Mn2PtPd5 (P4/mmm), biaxially strained by -1.6% in the (110) plane by PET-OMat-S (machine-learned potential) => volume 14.8 Å³/atom
rhombohedral antimony triiodide (R-3) by PBE+D3(BJ) => volume 40.4 Å³/atom [experiment: volume = 42.20 Å³/atom (diffraction)]
Ti3VO8 (Cm), biaxially strained by -3% in the (001) plane by DFT-PBEsol => volume 11.4 Å³/atom
InGaN2 (R3m) by DFT-PBE => volume 13.9 Å³/atom